Compound & Space group & Theory & Incompressibility [GPa] & measured \\
\hline
ordered AlSb0.5P0.5 & R3m & r²SCAN+rVV10 & 70 & - \\
Mn2CrSbO6 & P21/c & r²SCAN+U & 194 & - \\
Mg6O8V & Fm-3m & r2SCAN meta-GGA & 150 & - \\
Hf4N2Tl & Cmcm & r2SCAN meta-GGA & 181 & - \\
Au3CaSn2 & C2/m & r2SCAN meta-GGA & 78 & - \\
Co4Ni5 & I4/mmm & r2SCAN meta-GGA & 220 & - \\
C2SnZr4 & Cmcm & r2SCAN meta-GGA & 156 & - \\
CSiTi3 & Cmcm & r2SCAN meta-GGA & 174 & - \\
AlAuZr & Pnma & r2SCAN meta-GGA & 141 & - \\
Ir7La & Fm-3m & r2SCAN meta-GGA & 276 & - \\
B2S4Sr & R-3 & r²SCAN+rVV10 & 32 & - \\
ZrTi3As4 & P3m1 & r2SCAN meta-GGA & 126 & - \\
Be4Nb & I4/mmm & r2SCAN meta-GGA & 155 & - \\
Pd2Ta3 & I4/mmm & r2SCAN meta-GGA & 212 & - \\
Te2Y3 & Pnma & r2SCAN meta-GGA & 66 & - \\
GaTe2Y3 & Immm & r²SCAN+rVV10 & 63 & - \\
AgCuHgSiS4 & I-4 & r2SCAN meta-GGA & 72 & - \\
La2NiO6Zn & R-3 & r2SCAN meta-GGA & 175 & - \\
Hf2CN & R-3m & r²SCAN+rVV10 & 269 & - \\
CuZn18W17N36 & P3m1 & r2SCAN meta-GGA & 273 & - \\
AlB8NbTi2 & P6/mmm & r2SCAN meta-GGA & 245 & - \\
Ba2F10Mg3 & C2/m & r2SCAN meta-GGA & 77 & - \\
paralstonite barium calcium carbonate & - & r2SCAN meta-GGA & 66 & bulk modulus = 60 GPa (alstonite, earlier experiment) \\
Nb2Si & I4/mcm & GGA-PBEsol & 203 & - \\
AlFe7 & I4/mmm & r2SCAN meta-GGA & 170 & - \\
GdYFe2O6 & Pmc21 & r2SCAN meta-GGA & 192 & - \\
ZrZn3 & P63/mmc & DFT-LDA & 126 & - \\
La3Zn2 & P4/mbm & r2SCAN meta-GGA & 38 & - \\
potassium ytterbium selenide & R-3m & r²SCAN+rVV10 & 40 & - \\
AlSiSe & R-3m & r²SCAN+rVV10 & 40 & - \\
B20 nickel monosilicide & P213 & GGA-PBEsol & 200 & bulk modulus = 161 GPa (powder, diamond anvil cell XRD at room temperature) \\
Bi2O5Ti & Cmc21 & r2SCAN meta-GGA & 39 & - \\